ZrS2, sheet, on the lattice of SnS2 / LDA / electron affinity 5.52 eV
In2Te5 (indium telluride) (#87) / PBEsol (remark: doubtful) / static permittivity 24.7
ordered Si0.375Ge0.625 (#215), -1% biaxial strain in the (001) plane / Tersoff (force field) / lowest optical phonon at the zone centre (negative if imaginary) 168.4 cm⁻¹
Cd3Zn2Se5 (R3m), +0.5% biaxial strain in the (11-20) plane / WC / theoretical band gap 0.58 eV; vs measured: Cd0.6Zn0.4Se (alloy, hexagonal wurtzite, P63mc): band gap = 2.2 eV (film, 300 K, optical transmission)
Sc2In3Al3N8 (scandium indium aluminum nitride) (#35), +0.75% shear strain between [100] and [001] / PET-OMAD-S (machine-learned potential) / energy relative to the unstrained cell 0.184 meV/atom / shear stress 0.593 GPa
Sb8Te9 (#166), +1% uniaxial strain along [11-20] / revPBE+D3(BJ) / energy relative to the unstrained cell 0.463 meV/atom / uniaxial stress, positive in tension 0.482 GPa
BaCaMn2O6 (barium calcium manganese oxide) (#187) / r2SCAN / net moment 0.60 μB/atom
BGaO2S (#46), +2.4% shear strain between [010] and [001] / PBEsol / mean distance to the nearest neighbour 1.668 Å / shortest distance from B to its first shell of neighbours 1.366 Å / longest distance from B to its first shell of neighbours 1.414 Å
Ta2W2Ge3Si5 (Pm), +3.6% uniaxial strain along [001], other dimensions held / BLYP / density of states within about 0.4 eV of the Fermi level 0.281 states/eV per atom
intermetallic Fe6CoNi5 (#123), +2% biaxial strain in the (001) plane / PBEsol (remark: doubtful: the average over energy may be far from the value at the Fermi level itself, and can even change the other way) / density of states within about 0.4 eV of the Fermi level 0.887 states/eV per atom
Pb3Zr2O7 (I4/mmm) / PBE / volume 15.6 Å³/atom
C2NNbTi2 (#107) / PBEsol / volume 10.1 Å³/atom
Ca3BeF8 (Cmmm) / PBE / volume 12.9 Å³/atom
Ba2ZrPbO6 (P4/mmm), +0.5% biaxial strain in the (110) plane / vdW-DF-C09 / theoretical band gap 1.00 eV
Zn5SeTe4 (R3m) / revTPSS / theoretical smallest direct gap 0.892 eV
NbVSe4 (niobium vanadium selenide) (#187), on the lattice of NbVS4 / LDA / net moment 0.06 μB/atom